Calculated properties

With HSE06, we obtain for Al7Sb (P-6m2, No. 187) a formation energy per atom of 0.1 eV/atom.

Calculations on MoRuHg (I4mm, No. 107) with LAK yield a formation energy per atom of 0.5 eV/atom.

With vdW-DF3-opt2, we obtain for PtSSe (P-3m1, No. 164) a formation energy per atom of -0.4 eV/atom.

With r2SCAN+D3(BJ)-ATM, we obtain for CaSn3O4 (P-62c, No. 190) a formation energy per atom of -1.8 eV/atom.

With r2SCAN+D3(BJ), we obtain for Al7P2As3Sb2 (R3m, No. 160) (remark: doubtful: it includes the strain energy of another functional's geometry) a formation energy per atom of -0.5 eV/atom.

Calculations on silica (Cc, No. 9) with TM yield a formation energy per atom of -2.8 eV/atom. Measurements on SiO2 (Cc) find a formation enthalpy of -907.4 kJ/mol (298.15 K, assessed thermochemical data).

Calculations on CaMgZnAl (F-43m, No. 216) with OFR2 yield a formation energy per atom of -0.1 eV/atom.

With SOGGA, we obtain for MgSn2Zn4O7 (R3m, No. 160) (remark: doubtful: it includes the strain energy of another functional's geometry) a formation energy per atom of -1.4 eV/atom.

With revTPSS, we obtain for GeSi5 (P3m1) a formation energy per atom of 0.0 eV/atom.

With AM05, we obtain for Y2CoNiIn4 (Amm2) a formation energy per atom of -0.4 eV/atom.

Calculations on RhAl3 (P63/mmc) with HSE06 (remark: doubtful: it includes the strain energy of another functional's geometry) yield a formation energy per atom of -0.8 eV/atom.

With PET-OMat-S (machine-learned potential), we obtain for La4RuZn (Cmmm, No. 65) a formation energy per atom of -0.1 eV/atom.

With LDA, we obtain for K2SnMg2Te4 (C2/m, No. 12) (remark: doubtful: it includes the strain energy of another functional's geometry) a formation energy per atom of -0.8 eV/atom.

With PBEsol, we obtain for Ga4PAsSb2 (Amm2, No. 38) a formation energy per atom of -0.2 eV/atom.

Calculations on V2Se (P4/nmm, No. 129) with r2SCAN+rVV10 yield a formation energy per atom of -0.5 eV/atom.

Calculations on V3Si (Pm-3m) with PET-OMat-S (machine-learned potential) yield a formation energy per atom of -0.3 eV/atom. As measured, V3Si (cubic, Pm-3n) has a formation enthalpy of -150.7 kJ/mol.